Computed values

formula  symmetry  system  functional  remark  result  experiment
V2GaSn  I4/mmm  -  r2SCAN  -  calculated density 7.18 g/cm³; formation energy with respect to competing phases 120 meV per atom; cohesive energy per atom 3.96 eV/atom; total DOS at the Fermi energy 0.45 per eV per atom  -
RbPO3  Cmcm  (021) surface  r2SCAN  perhaps lowered by a distortion  specific surface energy 0.09 J/m²  -
orthorhombic AlTiSe₃  No. 62  -  r²SCAN+rVV10  -  E_f -1.15 eV/atom  -
tetragonal Na₇VO₆  No. 134  -  HSE06  -  calculated bandgap energy 2.78 eV  -
hexagonal Bi₂S₅  No. 194  -  r²SCAN+rVV10  -  net magnetic moment μ 0.00 Bohr magnetons per atom  -
orthorhombic CoPSe  No. 31  -  r2SCAN  -  calculated density 6.29 g/cm³; formation energy with respect to competing phases 23 meV per atom; cohesive energy per atom 4.00 eV/atom; total DOS at the Fermi energy 0.02 per eV per atom  CoPSe (pyrite type, high-pressure modification, Pa-3): density 6.29 g/cm³ (298 K, X-ray density)
hexagonal Ge₂Sb₂Te₅ (0001) surface  -  -  r²SCAN+D4  -  specific surface energy 0.12 J/m²  -
tetragonal FeAlTeO₆  No. 113  -  r2SCAN  -  bulk elastic modulus 213 GPa  -
orthorhombic TlFeO(CO₃)  No. 62  -  HSE06  -  calculated bandgap energy 2.58 eV  -
orthorhombic LiV₂O₄  No. 74  -  r²SCAN+U  -  bulk elastic modulus 131 GPa  -
monoclinic Ag₂Sn₂Te₃  No. 14  -  HSE06 with spin-orbit coupling  -  decrease in the HSE06 bandgap on including SOC 0.00 eV; HSE06 band gap without SOC 0.00 eV  -
orthorhombic MgSiO₂(TeO₃)  No. 60  -  r²SCAN+rVV10  -  V/N 12.8 Å³ per atom  -
Fe2TiO5  C2/c  -  r²SCAN+U  not an altermagnet  degree of spin polarisation of a current flowing in the best direction 0.00 %; largest altermagnetic band splitting 0.00 eV; average altermagnetic spin splitting 0.000 eV  -
triclinic CaAgCoF₆  No. 2  -  r²SCAN+U  -  calculated bandgap energy 0.00 eV  -
tetragonal Cs₉TaAs₈I₆ (121) surface  No. 75  -  r²SCAN+rVV10  perhaps lowered by a distortion  specific surface energy 0.23 J/m²  -
monoclinic ScFe  No. 12  -  r2SCAN  -  E_f -0.09 eV/atom  -
Co2RhSi  R-3m  -  r2SCAN  the magnetic order is undecided  largest site-resolved magnetic moment 2.09 μB; magnetic polarization J 0.00 T; absolute spin polarisation at the Fermi level 0.00 %; lowest energy among non-FM spin configurations, referenced to FM -2 meV per magnetic atom  -
monoclinic Ni₅SnO₄(BO₃)₂  No. 14  -  r²SCAN+U  -  V/N 9.7 Å³ per atom  Ni5SnO4(BO3)2 (Pnma): volume 9.66 Å³/atom (diffraction)
tetragonal AlSi₆  No. 141  -  r2SCAN  -  calculated density 2.21 g/cm³; formation energy with respect to competing phases 108 meV per atom; cohesive energy per atom 4.41 eV/atom; total DOS at the Fermi energy 0.13 per eV per atom  -
rhombohedral Mn₃Ru₄Ir₉  No. 166  -  r2SCAN  -  calculated density 17.16 g/cm³; formation energy with respect to competing phases 53 meV per atom; cohesive energy per atom 6.34 eV/atom; total DOS at the Fermi energy 0.70 per eV per atom  -
tetragonal YCuAlP  No. 129  -  r²SCAN+rVV10  -  V/N 18.5 Å³ per atom  -
orthorhombic Sc₃MnC₄  No. 71  -  PBEsol  -  modulus of rigidity 135 GPa; Young's modulus 326 GPa  -
monoclinic TaMoO₅  No. 15  -  DFT (HSE06)  -  HSE06 band gap before the G0W0 quasiparticle correction 1.48 eV  -
trigonal BC₃N  No. 156  -  r2SCAN  -  V/N 8.1 Å³ per atom  -